{"compound": "FeScF6", "space_group": "R-3", "system": "on the lattice of FeAuF6", "method": "r²SCAN", "largest local magnetic moment (spin contribution) [Bohr magnetons]": 4.202}
{"compound": "NaTlFe2Te4", "space_group": "C2", "method": "optB86b-vdW+U", "largest local magnetic moment (spin contribution) [Bohr magnetons]": 3.412}
{"compound": "KGdTe2", "space_group": "R-3m", "system": "+1.6% uniaxial strain along [0001]", "method": "GGA-PBEsol", "largest local magnetic moment (spin contribution) [Bohr magnetons]": 6.955, "total energy per atom referenced to zero strain [meV atom⁻¹]": 0.968, "uniaxial tensile stress (negative in compression) [GPa]": 0.560}
{"compound": "ilmenite nickel titanate", "method": "r2SCAN0", "remark": "not the ground state", "largest local magnetic moment (spin contribution) [Bohr magnetons]": 1.765, "observed": "ordered moment 2.2 μB (trigonal, for Ni, 4.2 K)"}
{"compound": "CaFeOTe", "space_group": "No. 11", "system": "keeping the CaFeOSe lattice", "method": "BLYP+U", "largest local magnetic moment (spin contribution) [Bohr magnetons]": 3.612}
{"compound": "Na2Fe2OSe2", "space_group": "I4/mmm", "method": "r²SCAN", "largest local magnetic moment (spin contribution) [Bohr magnetons]": 3.431, "observed": "ordered moment 3 μB (powder, for Fe, 57Fe Mössbauer hyperfine field extrapolated to 0 K)"}
{"compound": "molybdenum vanadium telluride MoVTe4", "space_group": "No. 187", "system": "uniaxial strain ε = -4.5% along [1-100]", "method": "optB88-vdW", "largest local magnetic moment (spin contribution) [Bohr magnetons]": 0.940}
{"compound": "ilmenite-type MnGeO3", "space_group": "R-3", "method": "vdW-DF2", "largest local magnetic moment (spin contribution) [Bohr magnetons]": 4.392, "observed": "ordered moment 4.6 μB (for Mn, 4.2 K, time-of-flight neutron powder diffraction)"}
{"compound": "RbOsF6", "space_group": "R-3", "method": "HSE", "largest local magnetic moment (spin contribution) [Bohr magnetons]": 1.727}
{"compound": "LiMn2IO6", "space_group": "No. 146", "method": "LDA", "largest local magnetic moment (spin contribution) [Bohr magnetons]": 4.085}
{"compound": "Mg2Sc2MoWO8", "space_group": "C2/m", "system": "-1.5% uniaxial strain along [010]", "method": "r²SCAN", "remark": "not the ground state", "largest local magnetic moment (spin contribution) [Bohr magnetons]": 1.601, "total energy per atom referenced to zero strain [meV atom⁻¹]": 1.829, "uniaxial tensile stress (negative in compression) [GPa]": -3.321}
{"compound": "VInSbF6", "space_group": "No. 143", "system": "+2% (0001) biaxial strain", "method": "LDA+U", "largest local magnetic moment (spin contribution) [Bohr magnetons]": 2.617}